DFT results

[PBE0] rock-salt BaO: highest zone-center phonon frequency with LO-TO splitting = 411 cm-1, zone-centre longitudinal optic mode frequency = 411 cm-1 [experiment: zone-centre LO phonon = 425 cm⁻¹ (cubic)]
[r2SCAN0] hexagonal Laves phase NbFe₂: lattice parameter a = 4.971 angstrom, unit cell dimension c = 8.138 angstrom [experiment: a = 4.835, c = 7.88 Å (C14)]
[r2SCANh] CsSbS2 (space group P21/c): calculated bandgap energy = 2.69 eV
[DFT (LDA)] Rb2In2(Te4O10)(TeO3)2 (space group P-1): calculated bandgap energy = 2.95 eV
[r2SCAN+rVV10] K₂AgVS₄ (space group Fddd, No. 70): cohesion energy = 3.89 eV/atom
[revPBE+D3] zinc-blende HgSe (remark: without LO-TO splitting): top zone-centre optical mode = 125 cm-1 [experiment: highest zone-centre phonon = 132 cm⁻¹ (far-infrared reflectivity)]
[HSEsol] Th3P4-type Nd₃Te₄: lattice parameter a = 9.399 angstrom [experiment: a = 9.43 Å (Th3P4 type)]
[optB88-vdW] ilmenite NiTiO₃ (space group R3̄, No. 148): V/N = 10.1 A^3/atom [experiment: volume = 10.11 Å³/atom (diffraction)]
[r2SCAN0] TaCl₄ (space group C2/m, No. 12): calculated bandgap energy = 3.14 eV
[vdW-DF3-opt2] C15 HoPt₂: lattice parameter a = 7.612 angstrom [experiment: a = 7.591 Å (powder X-ray diffraction)]
[PBE+D3] PtHg₂ (space group P4/mmm, No. 123): V/N = 22.2 A^3/atom [experiment: volume = 21.33 Å³/atom (diffraction)]
[DFT (LDA)] åkermanite (Ca₂MgSi₂O₇): formation enthalpy = -3.30 eV/atom [experiment: formation enthalpy = -3876.9 kJ/mol (298 K)]
[optB86b-vdW] Cu₂MnAl Heusler alloy: V/N = 12.8 A^3/atom [experiment: volume = 13.17 Å³/atom (diffraction)]
[vdW-DF2] sinoite (Si₂ON₂): formation enthalpy = -1.61 eV/atom [experiment: formation enthalpy = -887.5 kJ/mol (sinoite, 298.15 K)]
[MS2] CoF2 (space group P42/mnm): lattice parameter a = 4.679 angstrom, unit cell dimension c = 3.195 angstrom [experiment: a = 4.669, c = 3.196 Å (rutile)]
[revTPSS] Y₂Mo₄O₁₅ (space group P2₁/c, No. 14): lattice parameter a = 6.849 angstrom, b = 9.657 angstrom, unit cell dimension c = 10.694 angstrom, ∠(a, c) = 104.94 ° [experiment: a = 6.811, b = 9.583, c = 10.512 Å (monoclinic, single crystal, 293 K, single-crystal X-ray diffraction, on the paper's own axes)]
[hybrid DFT (HSE06)] tetragonal Mn₂Sb (space group P4/nmm, No. 129): magnetization M = 0.29 μ_B/atom [experiment: saturation moment per atom = 0.624 μB (Cu2Sb (C38) type, extrapolated to 0 K, magnetization)]
[revPBE] Rb2Cu2TiS4 (space group P42/mcm): formation enthalpy = -1.02 eV/atom
[r2SCANh] K₂B₄O₇ (space group P1̄, No. 2): V/N = 11.9 A^3/atom [experiment: volume = 11.92 Å³/atom (diffraction)]
[vdW-DF2] chalcopyrite AgInS₂: lattice parameter a = 6.129 angstrom, unit cell dimension c = 11.724 angstrom [experiment: a = 5.828, c = 11.19 Å (chalcopyrite, L.T., 298 K)]
[BLYP] monoclinic MoO₂ (space group P2₁/c, No. 14): m_spin(Mo) = 0.00 μB
[AM05] CeSi (space group Pnma, No. 62): m_spin(Ce) = 0.40 μB
[OFR2] PdPb2 (space group I4/mcm): lattice parameter a = 6.863 angstrom, unit cell dimension c = 5.870 angstrom [experiment: a = 6.865, c = 5.844 Å (C16)]
[DFT-PBE] Cs₂AgF₄ (space group Cmce, No. 64): V/N = 22.7 A^3/atom [experiment: Cs2AgF4 (I4/mmm): volume = 21.27 Å³/atom (diffraction)]
[LAK] Pb₅Ge₃O₁₁ (space group P3, No. 143): c33 = 85.7 GPa, c44 = 19.9 GPa, c66 = 20.2 GPa [experiment: C33 = 94.2 GPa (298 K, ultrasonic), C44 = 22.4 GPa (298 K, ultrasonic pulse superposition), C66 = 21.1 GPa (298 K, ultrasonic)]
[vdW-DF3-opt2] CuP₂ (space group P2₁/c, No. 14): formation enthalpy = -0.14 eV/atom [experiment: formation enthalpy = -121 kJ/mol (298 K)]
[r2SCAN, corrected for spin-orbit coupling] Cd₄P₂I₃ (space group Pbca, No. 61): formation enthalpy = -0.45 eV/atom
[BEEF-vdW] rock-salt NbN: bulk elastic modulus = 300 GPa [experiment: bulk modulus = 348 GPa]
[HSE06+D3] skutterudite CoP₃: formation enthalpy = -0.57 eV/atom [experiment: formation enthalpy = -204.6 kJ/mol, or -0.5301 eV/atom (298 K)]
[revPBE+D3] spinel ZnGa₂O₄ (space group Fd3̄m, No. 227) (remark: the highest polar mode's): zone-centre transverse optical phonon frequency = 540 cm-1
[HSEsol] C15 RbBi₂: formation enthalpy = -0.32 eV/atom
[vdW-DF3-opt2] PrAlO₃ (space group R3̄c, No. 167): c33 = 409 GPa, c44 = 124 GPa, c66 = 110 GPa